Calculated properties

compound, symmetry, case, theory, remark, result, experiment
VWRe2B4, #25, -, DFT-r2SCAN, -, mass density 13.78 g/cm³; E_hull (compound itself excluded from the hull) 114 meV atom⁻¹; atomization energy per atom 6.98 eV/atom; D(E_F) 0.40 per eV per atom, -
WSe2, #12, -, DFT-PBE, -, V/N 25 Å^3/atom, WSe2 (P63/mmc): volume 20.15 Å³/atom (diffraction)
LaEu2Be2Si4, #38, -, DFT-r2SCAN, -, calculated E_g 0.0 eV, -
Rb2PbMgCl6, #225, -, r2SCAN+rVV10, -, E_f -2.0 eV/atom, -
LaYSi2Te6, #146, -, r2SCAN+rVV10, -, E_f -0.9 eV/atom, -
ZrPtGe, #62, -, DFT-PBE, -, net magnetization 0.0 Bohr magnetons per atom, -
Ti4MoB2As, #140, -, the RPA on formation and cohesion (on PBEsol's orbitals), from hcp Ti and grey As, E_f (RPA) -0.80 eV/atom, -
V2CoB6, #166, -, DFT-r2SCAN, -, mass density 5.32 g/cm³; atomization energy per atom 6.15 eV/atom; D(E_F) 0.248 per eV per atom, -
K2CoMnF6, Fm-3m, -, DFT-HSE06, -, calculated E_g 4.8 eV, -
Na3AsF6, #12, compare: mixture, PBEsol against the same mixture, -, PBEsol decomposition energy ΔE_decomp (compound minus competing-phase mixture) 37 meV atom⁻¹, -
SrBe2P2, #164, -, DFT-HSE06, -, calculated E_g 1.2 eV, -
Ba3ZnMn2O6, #5, -, DFT-r2SCAN, -, net magnetization 0.0 Bohr magnetons per atom, -